Computed values

Formula & Symmetry & Case & measured & Theory & Remark & Result \\
\hline
VSn₄Se₁₀ & C2/m & - & - & rVV10 & - & a 23.45 angstrom; b-axis lattice constant 3.878 angstrom; unit-cell parameter c 9.028 angstrom; crystal density 5.649 g/cc; average nearest-neighbor distance 2.705 angstrom; angle β between the conventional lattice vectors a and c 109.6 ° \\
TlGaSe₂ (100) surface & I4/mcm & 11.9 Å thick & - & GLLB-SC & - & computed minimum direct band gap 1.777 eV \\
TiTaIn2 & P4/mmm & (110) surface, 8.3 Å film & - & LDA & - & workfunction 4.30 eV \\
Ge & P3̄m1 & Mo_{Ge} center, site fraction 1/36 & - & B3LYP & - & computed largest energy gap near the Fermi level 1.309 eV; computed energy gap between occupied and unoccupied states 1.309 eV; net magnetic moment of the simulation cell (spin only) 2 μ_B; largest single-site spin moment (m_max) 1.613 μ_B \\
Ir3PtGe4 & Pm & neutral Ge interstitial, 32-atom cell, from the pure elements & - & HSE06 & doubtful: it includes the strain energy of another functional's geometry & ΔE_f 2.60 eV \\
Au2Sn3 & R-3c & (10-11) surface, 11.7 Å film & - & PBEsol & - & computed bandgap energy 0.00 eV \\
HfIn₂ (001) surface & I4₁/amd & 13.4 Å thick & - & WC & - & workfunction 3.76 eV \\
MgCu2O3 & Pmmn & (010) surface, 9.3 Å film & - & PBEsol & - & N(E) within ~0.2 eV of E_F 0.612 states/eV per atom \\
wurtzite CdO (112̄0) surface & P6₃mc & 14.5 Å thick & - & BLYP & - & ionization energy 5.52 eV \\
Y₂ScGaN & P4/mmm & - & - & r2SCAN+D3(BJ) & - & N(E) within ~0.4 eV of E_F 0.432 states/eV per atom \\
ordered In₀.₅Ga₀.₅As₀.₅Sb₀.₅ (110) surface & P4mm & 10.8 Å thick & - & HSE06 & doubtful: it includes the strain energy of another functional's geometry & γ_surf 0.16 J m⁻² \\
ZrPt₆Ag & P4/mmm & - & - & r²SCAN & - & average volume per atom 16.0 Å3/atom \\
RbAuI₄O₁₂ & C2 & Sn_{I} center (site 1 of 2), site fraction 1/8 & - & r²SCAN & doubtful & net magnetic moment of the simulation cell (spin only) 0.000 μ_B; largest single-site spin moment (m_max) 0.000 μ_B \\
wurtz-stannite Cu₂ZnSiS₄ & - & - & band gap = 3.25 eV (orthorhombic, wurtzite-derived) & HSE03 & - & computed largest energy gap near the Fermi level 2.421 eV; computed energy gap between occupied and unoccupied states 2.421 eV \\
AgCdInS₃ & Cm & - & - & PBEsol & - & bulk modulus 62 GPa \\
Sc₃Zn₉Al₂ & C2/m & neutral Va_{Al} center, 28-site supercell, all Δμ = 0 relative to the elemental phases & - & PBEsol & - & ΔE_f 1.54 eV \\
InAl3P2As2 & R3m & (11-20) surface, 4.0 Å film & - & HSE12+SOC & - & computed bandgap energy 2.97 eV \\
CeOs₂Si₂ & I4/mmm & - & - & r²SCAN & - & average volume per atom 17.1 Å3/atom \\
ordered GaTe₀.₅Se₀.₅ & - & neutral Va_{Se} center in a sheet, 32-site supercell & - & PBEsol & - & electron affinity (EA) 4.61 eV \\
CrCo3Te4Br4 & P1 & - & - & rVV10 & doubtful: the gap is so narrow that the bands may be inverted & electron effective mass m* 0.64 m_e \\
CrMoCN (112̄0) surface & P3m1 & 4.2 Å thick & - & PBEsol & - & γ_surf 3.21 J m⁻² \\
Pd₂In (001) surface & Pnma & 12.4 Å thick & - & HSE12s & - & N(E) within ~0.2 eV of E_F 0.249 states/eV per atom \\
ordered HfZr₀.₂₅Ti₀.₇₅O & Cm & - & - & PBEsol+DMFT & - & largest local d moment surviving at long times in the paramagnet 0.098 μ_B; largest equal-time local magnetic moment of any d shell 1.547 μ_B; effective mass enhancement 1.116 \\
Bi₂Te₂S & P1̄ & - & Bi2Te2S (R-3m): band gap = 0.22 eV (polycrystal, from the Seebeck coefficient against temperature) & HSE06 & - & computed largest energy gap near the Fermi level 0.537 eV; computed energy gap between occupied and unoccupied states 0.537 eV \\
ordered Ta₀.₅Nb₀.₅W₀.₅Mo₁.₅ & P2₁/m & - & - & SevenNet-l3i5 (machine-learned potential) & - & average volume per atom 16.7 Å3/atom \\
Fr2ScAgCl6 & Fm-3m & (110) surface, 14.7 Å film & - & HISS+SOC & - & electron affinity (EA) 2.80 eV \\
ordered In₀.₂₅Al₀.₆₂₅Ga₀.₁₂₅Te₀.₅S₀.₅ & Cm & - & - & r2SCAN+D3(BJ) & doubtful: the gap is so narrow that the bands may be inverted & electron effective mass m* 0.52 m_e \\
BaMg₂O₃ & Immm & - & - & r2SCAN+D3(BJ) & doubtful: it includes the strain energy of another functional's geometry & formation enthalpy -2.97 eV/atom \\
FeCoNi & - & (001) film, about 11 Å thick (on the ordered crystal's own axes), with Mn for the outermost Fe & - & PBEsol & - & N(E) within ~0.2 eV of E_F 0.991 states/eV per atom; largest single-site spin moment (m_max) 3.660 μ_B \\
SmCo2Ge2 & I4/mmm & - & - & MACE-MPA-0 (machine-learned potential) & - & formation enthalpy -0.61 eV/atom \\
Sr3BeN2O & P4/mmm & (110) surface, 7.9 Å film & - & r²SCAN & - & electron affinity (EA) 1.66 eV \\
HfTa₂NbN₄ & P3m1 & neutral Va_{Ta} center (site 2 of 2), 32-site supercell, all Δμ = 0 relative to the elemental phases & - & PET-MAD-S 1.6 (machine-learned potential) & - & ΔE_f 1.58 eV \\